1. bismuth rhodium sulfide (BiRhS) (P2$_1$3): r²SCAN incompressibility 119 GPa
2. lithium copper oxide (LiCuO) (I4/mmm): r²SCAN+U ΔH$_f$ -1.37 eV atom⁻¹; vs measured: formation enthalpy = -391.9 kJ/mol, or -1.354 eV/atom (powder, 298 K, oxide melt drop solution calorimetry)
3. orthorhombic FeLaO$_3$ (Pnma): r²SCAN+U with the gap of HSE06, with independent particles optical constant k of the film at 365 nm 0.00, refractive index n of the film at 365 nm 2.56
4. intermetallic AcHgIn (C2/m): the Boltzmann equation for a metal (on r²SCAN's electron-phonon coupling, with PBEsol's spin-orbit correction) electronic mean free path ℓ at room temperature from r²SCAN, with any spin–orbit coupling correction included 5.0 nm, phonon-limited electrical resistivity at room temperature (r2SCAN, including any spin-orbit correction) 71.32 uOhm cm, r2SCAN resistivity of a square wire of width 8 nm at room temperature, including any spin-orbit correction 90.9 uOhm cm, electron momentum relaxation time at room temperature (Drude model) 8.2 fs, r2SCAN electrical resistivity anisotropy ratio (max/min, including any SOC correction) 2.07, electrical resistivity due to phonon scattering at room temperature in the direction of highest conductivity (r²SCAN plus any spin-orbit coupling correction) 56.87 uOhm cm
5. Ga$_2$ZnGeN$_4$ (Pmn2$_1$): DD-r²SCANH with spin-orbit coupling difference between the lowest direct and fundamental band gaps (E$_{dir}$ − E$_g$) in DD-r2SCANH 0.00 eV
6. Ga2TeS2 (I41md), gap: G0W0, wavelength: 589, thickness: 500: r²SCAN with independent particles and G0W0's gap, where absorption reaches 1 per μm (remark: by direct transitions alone, 0.15 eV above the indirect gap) optical absorption edge taken at α = 1 μm⁻¹ 3.74 eV
7. calcium gallium antimonide (Ca$_5$Ga$_2$Sb$_6$) (Pbam): r²SCAN+rVV10 modulus of rigidity 27 GPa, Young's modulus of elasticity 67 GPa; vs measured: shear modulus = 23.5 GPa (speed of sound)
8. gallium nitride (GaN), wavelength: 589: HSE HSE06 refractive index at 589 nm 2.24, HSE06 birefringence at 589 nm 0.028
9. Tl$_2$Li$_2$GeTe$_4$ (C222): r²SCAN+rVV10 modulus of rigidity 5 GPa, Young's modulus of elasticity 12 GPa
10. intermetallic DyPdZn (P$\bar{6}$2m): anisotropic Eliashberg theory in r²SCAN anisotropic Eliashberg T$_c$ (r2SCAN) 2.5 K
11. ScVP (Pnma), (102) surface: r²SCAN E$_{surf}$ 1.90 J/m^2
12. barium magnesium telluride (BaMgTe$_2$) (Pnma), (103)-oriented surface: r²SCAN+rVV10 ionization potential 4.81 eV
13. barium calcium oxide (BaCa$_5$O$_6$) (C2/m): r²SCAN volume 15.0 Å³ per atom
14. Ga$_2$Se$_2$S (Imm2): rev-vdW-DF2 volume 24.1 Å³ per atom
15. Y$_3$Si$_5$ON$_9$ (Pbcm): a photodiode's simulation (drift-diffusion, with HSE06's gap and AMSET on r²SCAN's bands) photodetector bandwidth 1.44 GHz, η × f$_{3dB}$ 1.44 GHz, saturation current density J$_{sat}$ 126.2 A/cm², quantum efficiency η at λ = 193 nm 100 %
16. ZrFe6Ga6 (Immm): r²SCAN theoretical band gap 0.00 eV
17. ZnPt3O6 (Cmmm), temperature: 300, mass of: Pt, mass: 40.0: Boltzmann equation in the hybrid HSE06, with Pt's mass set to 40 coherence fraction κ$_C$/κ$_L$ at room temperature (HSE06 phonon BTE, one element's mass changed) 2.00 %, Γ$_{4ph}$/Γ$_{total}$ of heat-carrying modes (300 K, BTE, HSE06, modified mass for one element) 12.9 %, Λ$_{50}$% of κ$_L$ accumulation (300 K, BTE, HSE06, one element's mass changed) 17.6 nm, a-axis lattice thermal conductivity at room temperature (BTE, HSE06, atomic mass of one element modified) 17.72 W/mK, κ$_L$ along b at room temperature (BTE, HSE06, one element's mass modified) 11.51 W/mK, c-axis lattice thermal conductivity κ$_l$ at room temperature from Boltzmann transport with the HSE06 hybrid functional and a modified mass for one element 25.65 W/mK
18. calcium aluminum oxide (CaAl$_4$O$_7$) (C2/c), (100)-oriented surface: r²SCAN ionization potential 7.29 eV
19. gold antimonide (Au$_2$Sb$_3$) (R$\bar{3}$m): r²SCAN+D4 modulus of rigidity 26 GPa, Young's modulus of elasticity 71 GPa
20. Sn (Fm-3m): GGA-PBEsol magnetic moment 0.00 μB/atom
21. K$_3$SbTe$_3$ (P2$_1$3): HSE theoretical band gap 2.42 eV
22. calcium gold oxide (CaAu$_2$O$_4$) (I4$_1$/amd): r²SCAN+U volume 16.9 Å³ per atom; vs measured: CaAu2O4 (I41/a): volume = 12.86 Å³/atom (diffraction)
23. MnSrPF (P4/nmm): r²SCAN volume 18.3 Å³ per atom
24. intermetallic TaPd (P4/nmm): r²SCAN modulus of rigidity 78 GPa, Young's modulus of elasticity 210 GPa
25. CdBeGe$_2$As$_4$ (I$\bar{4}$): HSE theoretical band gap 1.02 eV
26. La$_5$SbTe$_4$(110) surface (I4/mmm): r²SCAN+rVV10 work function 2.97 eV
27. Cr$_2$Mn$_3$Ge$_3$O$_{12}$ garnet: r²SCAN+U incompressibility 151 GPa
28. intermetallic MnCo (Pm$\bar{3}$m): r²SCAN ρ 8.20 g/cm3, N(E$_F$) 0.72 per eV per atom
29. K$_4$PdP$_2$O$_8$ (P$\bar{1}$): r²SCAN+rVV10 ΔH$_f$ -2.23 eV atom⁻¹
30. nickel copper silicide (Ni$_4$Cu$_3$Si) (I4/mmm): r²SCAN current spin polarization (I$_{maj}$ − I$_{min}$)/(I$_{maj}$ + I$_{min}$) 0.00 %, minimum plasma frequency over all directions 4.79 eV, plasma frequency maximized over polarization directions 6.43 eV, resistivity scaling figure of merit ρ$_0$ × λ 9.7 10⁻¹⁶ Ω m², resistivity–mean free path product along the most favorable axis 6.9 10⁻¹⁶ Ω m², resistivity–mean free path product along the least favorable axis 12.1 10⁻¹⁶ Ω m²
31. CrSb3(PO4)6 (R3): r²SCAN+U (remark: without scattering by spins) r2SCAN+U phonon thermal conductivity in the a direction at room temperature from Boltzmann transport theory 1.60 W/mK, b-axis κ$_L$ at room temperature from the phonon BTE with r2SCAN+U 1.60 W/mK, κ$_L$ along c at room temperature (r2SCAN+U, phonon BTE) 1.73 W/mK, largest principal value of the r2SCAN+U BTE lattice thermal conductivity tensor at room temperature 1.73 W/mK, average lattice thermal conductivity of the isotopically pure crystal at room temperature (BTE, r2SCAN+U) 1.65 W/mK
32. intermetallic Fe$_3$Ni$_{13}$ (P$\bar{6}$m2): r²SCAN ΔH$_f$ -0.08 eV atom⁻¹